{"compound": "Al₅PAs₃Sb(010) slab", "space_group": "Imm2", "system": "8.2 Å film", "method": "PBE", "electron affinity [eV]": 4.21}
{"compound": "lanthanum yttriate (LaYO₃)", "space_group": "P3m1", "system": "substitutional Ca impurity at the Y site, 16.7% Ca", "method": "PBEsol", "remark": "doubtful", "total spin magnetic moment of the cell [μ_B]": 0.000, "highest spin magnetic moment among all atomic sites [μ_B]": 0.000}
{"compound": "lithium iron arsenide (LiFeAs)", "space_group": "P4/nmm", "system": "(100)-oriented surface, 3.7 Å film", "method": "PBE", "remark": "doubtful", "D(E) averaged from about 0.2 eV below to about 0.2 eV above E_F [states/eV per atom]": 1.298}
{"compound": "rock-salt HfN", "space_group": "Fm-3m", "system": "(001) surface, 6.8 Å film", "method": "PW91", "remark": "doubtful: it includes the strain energy of another functional's geometry", "γ_surf [J/m²]": 1.45}
{"compound": "InGaP₂(110) slab", "space_group": "Pmn2₁", "system": "3.6 Å film", "method": "PET-OMAD-S (machine-learned potential)", "γ_surf [J/m²]": 0.78}
{"compound": "A-type lanthanum sesquioxide", "system": "neutral O vacancy (6-fold site), 30-atom cell", "method": "HSE06@PBE", "calculated largest energy gap near the Fermi level [eV]": 4.041, "calculated HOMO-LUMO energy gap ΔE_HL [eV]": 1.141, "experiment": "undoped La2O3 (P-3m1): band gap = 5.5 eV (optical edge)"}
{"compound": "HfTiCo₂Sb₂", "space_group": "R3m", "system": "substitutional Sc impurity at the Ti site, 14.3% Sc", "method": "PBEsol", "unit-cell edge length a [angstrom]": 4.188, "cell length c [angstrom]": 20.54, "average distance from the dopant site to its 4 nearest neighbors [angstrom]": 2.630, "volume change per atom [%]": 0.742}
{"compound": "Hg₂SeTe", "space_group": "P3m1", "system": "substitutional Al impurity at the Hg site (next to 3 Se and 1 Te), 1 in 18", "method": "PBEsol", "unit-cell edge length a [angstrom]": 4.481, "cell length c [angstrom]": 7.294, "average distance from the dopant site to its 4 nearest neighbors [angstrom]": 2.515, "volume change per atom [%]": -0.344}
{"compound": "Sn₂GeSi(110) slab", "space_group": "C2/m", "system": "12.2 Å film, hydrogen-capped", "method": "r2SCAN", "ionization potential (IP) [eV]": 4.90}
{"compound": "titanium monoboride (TiB)", "space_group": "Pnma", "system": "(001)-oriented surface, 4.5 Å film", "method": "LDA", "D(E) averaged from about 0.2 eV below to about 0.2 eV above E_F [states/eV per atom]": 1.005}
{"compound": "Cu6Zn", "space_group": "C2/m", "system": "(100) surface, 10.3 Å film", "method": "PET-OMat-S (machine-learned potential)", "γ_surf [J/m²]": 1.64}
{"compound": "Ga₃Al₂As₂Sb₃(112̄0) slab", "space_group": "R3m", "system": "8.5 Å film", "method": "PBE", "γ_surf [J/m²]": 0.47}
{"compound": "ScTaGaAl", "system": "slab model of the (110) surface, about 7 Å thick (on the ordered crystal's own axes), with Ge for the outermost Al", "method": "PBEsol", "D(E) averaged from about 0.2 eV below to about 0.2 eV above E_F [states/eV per atom]": 0.684}
{"compound": "Si₂GeSn", "space_group": "P4̄m2", "system": "neutral antisite Si on the Sn sublattice, 32-atom cell", "method": "PBEsol", "mean outward relaxation of the nearest neighbours around the defect [angstrom]": -0.173, "greatest distance moved by any host atom [angstrom]": 0.173}
{"compound": "Mo₂SSe₃", "space_group": "P2/m", "method": "PBE+D3(BJ)", "average layer spacing d_avg [angstrom]": 6.288}
{"compound": "scandium orthotantalate (ScTaO₄)", "space_group": "Cmmm", "system": "neutral O vacancy (next to 2 Sc and 1 Ta), 24-atom cell", "method": "PBE", "mean outward relaxation of the nearest neighbours around the defect [angstrom]": 0.060, "greatest distance moved by any host atom [angstrom]": 0.158}
{"compound": "Ga₂Al₂PAs₃", "space_group": "P4̄m2", "system": "substitutional Ge impurity at the Ga site, under +0.5% of biaxial strain in the (001) plane (on the ordered crystal's own axes), 1 in 8", "method": "PBEsol", "calculated largest energy gap near the Fermi level [eV]": 0.840, "calculated HOMO-LUMO energy gap ΔE_HL [eV]": 0.000}
{"compound": "SnPtS₃Se", "space_group": "Pm", "method": "PET-OMAD-S+D3(BJ) (machine-learned potential)", "remark": "without LO-TO splitting", "highest phonon wavenumber at q = 0 (without LO–TO splitting) [cm-1]": 325}
{"compound": "Ni₃Sn(0001) slab", "space_group": "P6₃/mmc", "system": "8.4 Å film", "method": "r2SCAN", "electron work function [eV]": 4.81}
{"compound": "lead monoselenide (PbSe)", "system": "slab model of the (110) surface, about 13 Å thick", "method": "HSE06@PBE", "ionization potential (IP) [eV]": 5.05}
{"compound": "Zn₆S₂SeTe₃", "space_group": "P3m1", "method": "PBE", "calculated largest energy gap near the Fermi level [eV]": 0.409, "calculated HOMO-LUMO energy gap ΔE_HL [eV]": 0.409}
{"compound": "SnTiS₄", "space_group": "P3̄m1", "system": "substitutional vanadium impurity at the Ti site, 1 in 4", "method": "r²SCAN+rVV10", "remark": "doubtful", "total spin magnetic moment of the cell [μ_B]": 1}
{"compound": "AISe (AgInSe₂)", "space_group": "P4/nmm", "system": "neutral Ag vacancy, 32-atom cell, from the pure elements", "method": "PET-MAD-S 1.6 (machine-learned potential)", "formation energy E_f [eV]": 0.33}
{"compound": "NaCl-type tin antimonide", "system": "substitutional In impurity at the Sb site, 1 in 16", "method": "r2SCAN", "remark": "doubtful: it includes the strain energy of another functional's geometry", "ΔE_sub [eV]": 0.21}